When ZrNbW (space group #74) is calculated with PBEsol+DMFT, the max. long-lived d moment (PM state) is 0.072 μ_B, the max. d-shell μ_inst is 1.736 μ_B and the quasiparticle mass renormalisation is 1.038.

We ran hybrid DFT (HSE06) on PtNi2Si4 (space group R-3m) (at 3 GPa) and found that its lowest Γ-point phonon frequency excluding acoustic modes (imaginary reported as negative) is 76.26 cm^-1.

When orthorhombic LaTaO4 is calculated with DFT-PBEsol, the lowest Γ-point phonon frequency excluding acoustic modes (imaginary reported as negative) is 55.47 cm^-1, the mean clamped-ion dielectric constant is 5.158 and the n∞ (orientational average) is 2.271. In the lab, LaTaO4 (monoclinic P21/c) shows an electronic permittivity of 4.63 (ceramic, 300 K, infrared reflectivity fit).

We ran SCAN+rVV10 on RuGa2 (space group #70) (under biaxial strain of +2.25% in the (001) plane, other dimensions fixed) and found that its strain energy is 17.63 meV per atom and its average in-plane stress (tensile positive) is 7.950 GPa.

When D022 TaAl3 is calculated with PBEsol+SOC, the density of states within about 0.2 eV of the Fermi energy is 0.165 states/eV per atom and the average Fermi velocity is 3.092 10⁵ m/s.

We ran DFT (r2SCAN) on Cu2ZnGeTe4 (space group #82) and found that its volume per atom is 27 Å^3/atom.

When BAl2N3 (space group #44) is calculated with PET-OMAD-S (machine-learned potential), the volume per atom is 9 Å^3/atom.

We ran PET-OMat-S (machine-learned potential) on Ba2Zn2SiPb (space group #187) ([1-100], [11-20] shear strain component = +1.5%) (remark: without LO-TO splitting) and found that its highest Γ-point phonon frequency is 207 cm^-1.

When Cu2Sb-type MnAlGe (+1% [001] uniaxial strain) is calculated with SevenNet-0 (machine-learned potential), the volume per atom is 15 Å^3/atom. In the lab, unstrained MnAlGe (P4/nmm) shows a volume of 15.15 Å³/atom (diffraction).

We ran Hartree-Fock on CdZn3O4 (space group #160) (remark: without LO-TO splitting) and found that its highest Γ-point phonon frequency is 638 cm^-1.

We ran DFT (r2SCAN) on TiSi2C3 (space group #186) and found that its volume per atom is 11 Å^3/atom.

We ran DFT-PBEsol on Au3Cu5 (space group #65) (under 3 GPa pressure) and found that its lowest Γ-point phonon frequency excluding acoustic modes (imaginary reported as negative) is 66.17 cm^-1.

When ZrNbAlGa3 (space group R3m) is calculated with hybrid DFT (HSE06), the longitudinal acoustic velocity (polycrystalline average) is 5.886 km/s, the vt (polycrystal) is 3.431 km/s and the elastic Debye temperature θD is 447.6 K.

When BaGa2O4 (space group #227) is calculated with DFT (LDA), the theoretical energy gap is 1.4 eV.

We ran DFT-PBEsol on Cu3Sc2AlO6 (space group #12) and found that its static dielectric constant κ is 13.

We ran WC on MgAl2O4 (space group #160) (remark: doubtful: it includes the strain energy of another functional's geometry) and found that its ΔE (vs. Fd-3m phase) is 50.90 meV per atom.

When Sr2SI2 (space group #164) is calculated with r2SCAN+D4, the theoretical minimum vertical band gap is 3.864 eV.

We ran GFN1-xTB (tight binding) on SnSi3 (space group #156) (-3% [0001] uniaxial strain) and found that its strain energy is 9.082 meV per atom and its uniaxial stress (+ tensile, − compressive) is -4.054 GPa.

When PrNi2SiGe (space group #63) is calculated with DFT-PBEsol (remark: not the ground state), the formation energy per atom is -0.8 eV/atom.

We ran DFT (r2SCAN) on AsO2 (space group #15) and found that its lowest Γ-point phonon frequency excluding acoustic modes (imaginary reported as negative) is 74.79 cm^-1, its average κL at room temperature is 7.092 W/mK and its isotropic average of the lattice thermal conductivity tensor at room temperature in the absence of isotopic disorder is 7.094 W/mK.

When BaSr2Ca2Mg (space group #119) is calculated with r2SCAN+SOC, the formation energy per atom is 0.0 eV/atom.

When Cs3RbH4Se4 (space group P1) is calculated with DFT-PBEsol, the electron band mass is 0.34 m0.

When δ-AuSn (space group #194) is calculated with WC, the volume per atom is 23 Å^3/atom. When it is measured, the volume is 22.35 Å³/atom (diffraction).

We ran r2SCAN+rVV10 on Sn4GeS5 (space group #79) (remark: doubtful: it includes the strain energy of another functional's geometry) and found that its formation energy per atom is -0.4 eV/atom.

When CaCl2 (space group #136) is calculated with PET-OMAD-S (machine-learned potential), the ΔE (vs. Pnnm phase) is 0.090 meV per atom.

We ran MACE-MPA-0 (machine-learned potential) on Al4NP2Sb (space group #115) ((110) in-plane biaxial strain of -0.8%) (remark: without LO-TO splitting) and found that its highest Γ-point phonon frequency is 491 cm^-1.

We ran HSEsol on CaNb2O6 (space group #12) and found that its vt (polycrystal) is 3.516 km/s and its elastic Debye temperature θD is 490.9 K.

We ran HISS on MgRh2Al (space group #123) and found that its theoretical energy gap is 0.0 eV.

We ran r2SCAN+rVV10 on WMo3Se4Te4 (space group #156) and found that its theoretical minimum vertical band gap is 0.523 eV.

When CuAgGeS2Te (space group Cm) (+1.5% biaxial strain in the (010) plane) is calculated with DFT (r2SCAN), the lowest Γ-point phonon frequency excluding acoustic modes (imaginary reported as negative) is 40.12 cm^-1.

We ran PET-MAD-S 1.6 (machine-learned potential) on In5C3N (space group #186) and found that its lowest Γ-point phonon frequency excluding acoustic modes (imaginary reported as negative) is 32.93 cm^-1.

When zinc-blende BeTe (+0.75% [001] uniaxial strain) is calculated with DFT-PBEsol, the theoretical minimum vertical band gap is 3.570 eV. In the lab, unstrained BeTe (F-43m) shows a smallest direct gap of 4.2 eV.